First-principles data

We ran r²SCAN+SOC on orthorhombic HfZn5 (space group Cmmm) and found that its V/N is 15.3 Å³/atom.
We ran WC on rhombohedral Zn2TiGeO6 (space group R3) and found that its V/N is 10.0 Å³/atom.
When InTaTe4 (space group P2/c) is calculated with r2SCAN, the V/N is 31.5 Å³/atom.
When Hf3N4 (space group Pnma) is calculated with r2SCAN, the V/N is 12.1 Å³/atom. Measurements on Hf3N4 (I-43d) find a volume of 10.75 Å³/atom (diffraction).
When cubic MgHfIrRh (space group F-43m) is calculated with SevenNet-l3i5 (machine-learned potential), the V/N is 16.3 Å³/atom.
When cubic Mg7In (space group Fm-3m) is calculated with rSCAN, the V/N is 22.5 Å³/atom.
When tetragonal ordered Sr0.75Ca0.25Br2 (space group I4/mmm) is calculated with HSE06, the V/N is 33.1 Å³/atom.
We ran PBEsol on gamma-magnesium orthogermanate ((001) biaxial strain, ε = -1%) and found that its V/N is 10.0 Å³/atom. Experimentally, unstrained Mg2GeO4 (Fd-3m) has a volume of 10.01 Å³/atom (diffraction).
When cubic Rb2LiMoF6 (space group Fm-3m) is calculated with HISS, the V/N is 14.6 Å³/atom.
We ran WC on tetragonal ordered CuGa0.5Al0.5Se2 (space group I-4) and found that its V/N is 22.0 Å³/atom.
We ran r2SCAN on monoclinic BaHfAs2O8 (space group C2/m) (4 GPa) and found that its V/N is 14.6 Å³/atom.
We ran HSE06 on half-Heusler HfIrAs and found that its V/N is 18.5 Å³/atom.
We ran PET-OMAD-S (machine-learned potential) on orthorhombic Cd6STe5 (space group C222) and found that its V/N is 32.5 Å³/atom.
We ran BEEF-vdW on MoNiAl2 (space group Fm-3m) (+2% biaxial strain in the (001) plane) and found that its V/N is 14.1 Å³/atom.
When tetragonal BaIr2BP (space group I4mm) is calculated with OFR2, the V/N is 18.4 Å³/atom.
We ran r²SCAN+SOC on Ga6AsP2Sb3 (space group C2/m) and found that its V/N is 20.5 Å³/atom.